Calculated properties

We ran SCAN on Ba3Nb2O9Sr in P-3m1, No. 164 (+3% biaxial strain parallel to (0001)) and found that its computed lowest direct band-gap energy E_dir is 3.138 eV.
When Co4PdPt5 in P4/m, No. 83 is calculated with EAM (force field), the single-crystal elastic constant C11 is 227.1 GPa, the single-crystal elastic constant C12 is 150.6 GPa, the single-crystal elastic constant C13 is 206.0 GPa, the single-crystal elastic constant C33 is 330.9 GPa and the single-crystal elastic constant C44 is 75.01 GPa.
When Al4GaIn2P7 in Imm2, No. 44 is calculated with LAK, the computed E_gap is 2.07 eV.
When mercuric telluride in P63/mmc, No. 194 is calculated with PBEsol (remark: doubtful: it relaxed to a cell whose proportions differ from the given one's by over 8%), the cell volume per atom is 33.6 Å^3/atom. As measured, HgTe (F-43m) has a volume of 33.50 Å³/atom (diffraction).
When inverse perovskite AlNTi3 is calculated with LDA, the cell volume per atom is 13.3 Å^3/atom.
When CHfNW in P4/mmm, No. 123 is calculated with PBEsol, the D_calc is 14.78 g/cc, the average distance from each atom to its closest neighbor is 2.178 Å, the length of lattice vector a is 3.165 Å, the cell length c is 4.356 Å and the average nearest-neighbor distance at the 6-coordinate W site is 2.218 Å.
When BaSe3V in P63/mmc, No. 194 (ferromagnetic) is calculated with r2SCAN, the magnetic moment is 0.21 Bohr magnetons per atom.
When R8 silicon is calculated with HSEsol (remark: doubtful: the gap is so narrow that the bands may be crossed or inverted), the computed E_gap is 0.10 eV. In experiments on Si (diamond cubic, Fd-3m), the band gap is 1.12 eV (300 K, absorptance spectroscopy with Tauc analysis).
When CaHg5 in F-43m, No. 216 is calculated with PBE+D4, the cell volume per atom is 25.7 Å^3/atom.
We ran PBE on GeSiO4 in C2221 and found that its computed E_gap is 4.07 eV.
We ran PET-OMAD-S (machine-learned potential) on Ga2N3Y in Cm, No. 8 (at a pressure of 7.5 GPa) and found that its cell volume per atom is 12.7 Å^3/atom.
We ran PBEsol on SD-Li2NO2P (+3% biaxial strain parallel to (010)) (remark: doubtful) and found that its harmonic average of the effective mass of holes over crystal directions is 5.809 m0.
We ran PBE on Hf2MoN6Zr3 in Cm, No. 8 (-0.75% biaxial strain parallel to (100)) and found that its cell volume per atom is 11.5 Å^3/atom.
We ran MACE-MPA-0 (machine-learned potential) on Mo3Ni in Pm-3m (on the lattice of Fe3Ni) and found that its K_0 is 602 GPa.
We ran PBE on CrMo2N3 in P-3m1, No. 164 (at a pressure of 1.5 GPa) and found that its magnetic moment is 0.45 Bohr magnetons per atom.
When AlAs5Ga2In2 in R3m, No. 160 (-0.5% strain applied along the [11-20] axis) is calculated with PBEsol, the cell length c is 50.68 Å, the D_calc is 5.148 g/cc, the average distance from each atom to its closest neighbor is 2.485 Å, the minimum first-shell distance around As is 2.443 Å, the maximum distance from As to its first-shell neighbors is 2.635 Å and the average strain perpendicular to the loading direction is 0.134 %.